formula & space group & lab value & functional & cell volume per atom [Å³/atom] \\
\hline
GaInS2 & Pmn21, no. 31 & - & r2SCAN+rVV10 & 22.0 \\
ScHf4Mo4Sn3B12 & P-3m1 & - & GGA-PBEsol & 12.0 \\
Hf6K2P3Te6 & P-31m, no. 162 & - & r2SCAN+rVV10 & 26.5 \\
Hf3Rb4Te8 & R-3m, no. 166 & - & r2SCAN+rVV10 & 35.0 \\
RuV2 & I4/mmm, no. 139 & - & r²SCAN & 13.2 \\
Ti12Li8B32Br & R-3m, no. 166 & - & r²SCAN & 10.1 \\
mercuric molybdate & P2/c, no. 13 & HgMoO4 (C2/c): volume = 13.58 Å³/atom (diffraction) & r2SCAN+U & 13.0 \\
AcCu3 & P-3 & - & r2SCAN+rVV10 & 20.8 \\